Computed values

1. tetragonal BaO9Sn3Sr2 [P4/mmm]: GGA-PBEsol volume 13.6 Å³/atom
2. MgScSe2I [P2/m]: GGA-PBEsol elastic Debye temperature 191.5 K
3. monoclinic Co2PtRuSi4 [Pm]: DFT-LDA density of states within about 0.2 eV of the Fermi level 0.401 states/eV per atom
4. tetragonal NbP [I41md], +1.5% biaxial strain parallel to (001): GGA-PBEsol energy relative to the unstrained cell 7.823 meV/atom, mean in-plane stress, positive in tension 5.610 GPa
5. rhombohedral ordered Mg0.5Cd0.5SnO3 [R3], 10 GPa: GGA-PBEsol volume 11.4 Å³/atom
6. trigonal ordered Mg0.5Zn0.5O [P3m1]: PBE0@PBE computed smallest direct gap 4.220 eV [observed: Mg0.5Zn0.5O (alloy, P63mc): band gap = 4.5 eV (film)]
7. AlGa3Sb4 [P-43m], -1.2% biaxial strain in the (110) plane: MACE-MPA-0+D3(BJ) (machine-learned potential) energy relative to the unstrained cell 2.840 meV/atom, mean in-plane stress, positive in tension -1.333 GPa
8. trigonal C4Ta5Ti3 [P3m1], -1% biaxial strain parallel to (0001): PET-OMat-S (machine-learned potential) energy relative to the unstrained cell 3.684 meV/atom, mean in-plane stress, positive in tension -4.453 GPa
9. cubic As12Dy6Fe6P5 [I-43m]: GGA-PBE volume 19.1 Å³/atom
10. WC-type NV [P-6m2]: GGA-PBE density 6.271 g/cm³, mean distance to the nearest neighbour 2.062 Å, lattice constant a 2.740 Å, lattice constant c 2.646 Å, mean distance from the V site to its 6 nearest neighbours 2.062 Å [observed: NV (rock-salt (B1), Fm-3m): density = 6.13 g/cm³ (theoretical density from lattice constant)]
11. InGaSnO5 [P2/m]: GGA-PBEsol (remark: doubtful) hole mass (harmonic mean over directions) 3.972 m_e
12. orthorhombic Au2Cd3Ni3 [Pmmm], +0.8% biaxial strain parallel to (001): GGA-PBE volume 16.1 Å³/atom